Simulation summary

- Zr2Ag (I4/mmm): revTPSS a 3.232 Å, lattice parameter c 11.949 Å; vs measured: a = 3.253 Å (C11b)
- Si-I: HSE06+D3 a 5.390 Å; vs measured: a = 5.43 Å (298 K)
- NaYbS2 (R-3m): r2SCAN+D4 a 3.938 Å, lattice parameter c 19.408 Å; vs measured: a = 3.895, c = 19.831 Å (rhombohedral alpha-NaFeO2 delafossite, hexagonal setting, X-ray diffraction)
- hcp Gd (P63/mmc): LAK a 3.708 Å, lattice parameter c 6.008 Å; vs measured: a = 3.636, c = 5.782 Å (α, hcp, 298 K)